DFT results

We ran r2SCAN on MnP-type palladium monosilicide (without spin polarization) and found that its volume is 14.8 Å³ per atom. In the lab, PdSi (Pnma) shows a volume of 14.65 Å³/atom (diffraction).
When tetragonal Ag-Sn-Bi compound AgSn2Bi3 [#100] is calculated with r²SCAN+rVV10, the volume is 28.7 Å³ per atom.
When hexagonal bismuth protactinium sulfide BiPa2S6 [#189] (without spin polarization) is calculated with r²SCAN+rVV10, the volume is 20.5 Å³ per atom.
When La4CoFeTi2Ge2N6 [P-4m2] is calculated with r2SCAN, the volume is 15.9 Å³ per atom.
When tetragonal strontium chromium oxide SrCrO2 [#123] is calculated with r²SCAN+U, the volume is 13.6 Å³ per atom.
We ran r²SCAN+rVV10 on orthorhombic magnesium tungsten phosphide Mg3WP4 [#29] and found that its volume is 17.3 Å³ per atom.
When Y4N2SeS2 [C2/m] is calculated with r2SCAN, the volume is 21.9 Å³ per atom.
We ran r2SCAN on orthorhombic barium copper selenide Ba2Cu2Se3 [#55] and found that its volume is 26.2 Å³ per atom.
We ran r2SCAN on CoGe7 [P-3m1] and found that its volume is 19.7 Å³ per atom.
When orthorhombic zinc rhodium oxide ZnRh2O5 [#44] is calculated with r2SCAN, the volume is 10.6 Å³ per atom.
We ran r²SCAN+U on orthorhombic cupric chromate [#63] and found that its volume is 11.6 Å³ per atom.
When Mo3Co4ZnGe4 [I-42m] is calculated with r²SCAN+rVV10, the volume is 14.4 Å³ per atom.
When monoclinic SbAsTe3 [#12] is calculated with r²SCAN+rVV10, the volume is 31.1 Å³ per atom.
We ran r²SCAN+rVV10 on Ag3SbO3 [C2/m] and found that its volume is 15.0 Å³ per atom.
We ran r²SCAN+rVV10 on Ga2C [C2] and found that its volume is 15.5 Å³ per atom.
We ran r²SCAN+U on monoclinic CoGaGeO5 [#9] and found that its volume is 9.1 Å³ per atom.